Computed values

compound, space group, case, theory, remark, result, measured
InTe, "P6_3/mmc, no. 194", biaxially strained by -3.6% in the (0001) plane, PBE+D3(BJ), -, strain normal to the (0001) plane 2.044 %, -
ordered Mg0.5Zn0.5O, "P-4m2, no. 115", biaxially strained by -1% in the (001) plane, HSE06@PBE, -, computed smallest direct gap 3.604 eV, "Mg0.5Zn0.5O (alloy, P63mc): band gap 4.5 eV (film)"
C15 CaPd2, Fd-3m, -, PET-OMat-S (machine-learned potential), without LO-TO splitting, highest zone-center phonon frequency 238 cm-1, -
MnP-type FeAs, Pnma, +2.4% shear strain between [001] and [100], PBE, -, mean distance to the nearest neighbour 2.336 Å; shortest distance from As to its first shell of neighbours 2.317 Å; longest distance from As to its first shell of neighbours 2.529 Å, -